## (100)-oriented monoclinic Pb2Si3C5 surface in C2, No. 5, 11.2 Å film
HSE06@PBE results
valence band maximum below the vacuum level: 4.35 eV

## WMoTe3S, sheet
DFT (PBE) results
mean nearest-neighbor separation: 2.578 Å
out-of-plane distance between the outermost atoms: 3.783 Å
unit-cell parameter a: 3.470 Å
lattice constant b: 5.989 Å
average distance between Te and its 3 nearest neighbours: 2.746 Å
average distance between S and its 3 nearest neighbours: 2.427 Å

## tetragonal Fe2As in P4/nmm, (100) surface, 9.2 Å film
DFT (PBEsol) results
DOS near E_F (about ±0.2 eV): 0.923 states/eV per atom
spin polarisation in the vicinity of the Fermi level: -50.40 %
largest single-site spin moment (m_max): 2.638 μ_B

## 3R-MoSSe in R3m, sheet, 2 layers
optB86b-vdW results
calculated minimum vertical band gap: 0.993 eV

## trigonal ZnMg2O3 in P-3m1, No. 164, Li incorporated on the Zn sublattice, 1 in 9
r2SCAN+D4 results
calculated largest spacing between adjacent energy levels near the Fermi level: 4.212 eV
calculated energy separation between the highest filled and lowest empty states: 0.000 eV

## trigonal AlInN2 in P3m1, No. 156, neutral N antisite on the Al site, 36-atom cell, from the pure elements
PBE+D3 results
remark: doubtful: it includes the strain energy of another functional's geometry
E_f: 7.26 eV

## monoclinic Ga5P2As3 in Cm, No. 8, neutral As vacancy defect (site 1 of 2), 30-atom cell
DFT (PBEsol) results
remark: doubtful: the moment doesn't fit the electron count, so bands are partly filled on this k-mesh
calculated largest spacing between adjacent energy levels near the Fermi level: 0.256 eV
calculated energy separation between the highest filled and lowest empty states: 0.000 eV
observed: undoped GaAs0.6P0.4 (alloy, F-43m): band gap = 1.91 eV (300 K)

## (11-20)-oriented rhombohedral In5PAs4 surface in R3m, No. 160, 4.3 Å film
r2SCAN meta-GGA results
mean nearest-neighbor separation: 2.561 Å
geometric slab thickness excluding atomic radii: 2.745 Å
shortest nearest-neighbor distance: 2.487 Å

## spinel cadmium gallate in Fd-3m, No. 227, neutral Cd vacancy defect, 28-atom cell
r2SCAN meta-GGA results
calculated largest spacing between adjacent energy levels near the Fermi level: 1.511 eV
calculated energy separation between the highest filled and lowest empty states: 0.257 eV
observed: undoped CdGa2O4 (Fd-3m): band gap = 3.5 eV (powder, diffuse reflectance)

## Zn2SnSiO6 in R3
DFT (PBEsol) results
average volume per atom: 10.2 Å^3/atom

## ZrSnS4 in P2/m, sheet, 4 layers
HSE06 hybrid DFT results
valence band maximum below the vacuum level: 7.02 eV

## (110)-oriented cubic vanadium mononitride surface in F-43m, No. 216, 10.8 Å film
DFT (PBE) results
specific surface energy: 1.41 J/m2

## aluminum nitride, neutral H at an interstitial site, 48-atom cell
HSE06@PBE results
calculated largest spacing between adjacent energy levels near the Fermi level: 2.434 eV
calculated energy separation between the highest filled and lowest empty states: 2.172 eV
cell spin magnetic moment: 1 μ_B
largest single-site spin moment (m_max): 0.186 μ_B
observed: undoped AlN (hexagonal, P63mc): band gap = 6.28 eV (0 K)

## SnZrS2Se2, 2D sheet
HSE06 hybrid DFT results
remark: doubtful
electron affinity χ: 5.96 eV

## (110)-oriented tetragonal TlCsClI surface in P4mm, No. 99, 6.8 Å film
HSE06@PBE results
calculated band gap: 4.00 eV

## trigonal ZnMgO2 in P3m1, No. 156, neutral H at an interstitial site, 36-atom cell, from the pure elements
DFT (PBE) results
E_f: 1.57 eV

## SrAg2As2 in P4/nmm
DFT (PBEsol) results
calculated band gap: 0.00 eV

## monoclinic ZrHfS2Se2 in Cm, No. 8
DFT-LDA results
calculated band gap: 0.44 eV

## CsCl-type rhodium aluminide
revTPSS results
average volume per atom: 13.2 Å^3/atom

## HfSeTe in P3m1, sheet, 2 layers
DFT-LDA results
DOS near E_F (about ±0.2 eV): 0.212 states/eV per atom

## hexagonal Ca4Sb2Se in P-6m2, No. 187
SevenNet-0 (machine-learned potential) results
remark: doubtful: it relaxed to a cell whose proportions differ from the given one's by over 8%
average volume per atom: 35.0 Å^3/atom

## A-type lutetia
DFT (PBEsol) results
average volume per atom: 12.6 Å^3/atom
observed: Lu2O3 (I213): volume = 13.94 Å³/atom (diffraction)

## (100)-oriented tetragonal WNbO4 surface in P-42_1m, No. 113, 4.9 Å film
r2SCAN meta-GGA results
DOS near E_F (about ±0.2 eV): 0.422 states/eV per atom

## monoclinic Ga2In3AlTe4S4 in Pm, No. 6, neutral Te vacancy defect (next to 2 Al, 1 Ga and 1 In), 28-atom cell
r2SCAN meta-GGA results
average outward relaxation of the first-neighbor shell around the defect: 0.249 Å
largest displacement magnitude among host-lattice atoms: 1.305 Å

## MnP-type platinum silicide
r2SCAN+SOC results
DOS near E_F (about ±0.4 eV): 0.238 states/eV per atom

## orthorhombic NbAg2NaTe4 in Fmm2, No. 42
DFT-LDA results
average volume per atom: 32.5 Å^3/atom

## (001)-oriented monoclinic CoNiB2 surface in P2_1/m, No. 11, 5.3 Å film
r2SCAN meta-GGA results
DOS near E_F (about ±0.2 eV): 0.665 states/eV per atom

## monoclinic In2SeS in Cm, No. 8
PET-OMAD-S+D3(BJ) (machine-learned potential) results
formation enthalpy: -0.51 eV/atom

## (010)-oriented orthorhombic CuRuBC surface in Amm2, No. 38, 5.3 Å film
DFT (PBEsol) results
DOS near E_F (about ±0.2 eV): 0.764 states/eV per atom

## tetrataenite (FeNi)
DFT (PBE) results
DOS near E_F (about ±0.2 eV): 0.636 states/eV per atom
mean magnitude of the group velocity on the Fermi surface: 4.658 10⁵ m/s
spin polarisation in the vicinity of the Fermi level: -45.52 %
largest single-site spin moment (m_max): 2.630 μ_B
observed: Fe0.5Ni0.5 (alloy, Fm-3m): ordered moment = 2.6 μB (for Fe, neutron diffraction and magnetometry)

## silicon disulfide, (110) slab, about 10 Å thick, with Se for the outermost S
HSE06@PBE results
valence band maximum below the vacuum level: 7.02 eV

## rhombohedral magnesium silicon nitride in R-3m, No. 166
HSEsol results
calculated minimum vertical band gap: 6.607 eV
observed: MgSiN2 (Pna21): smallest direct gap = 6.35 eV (film, optical transmittance)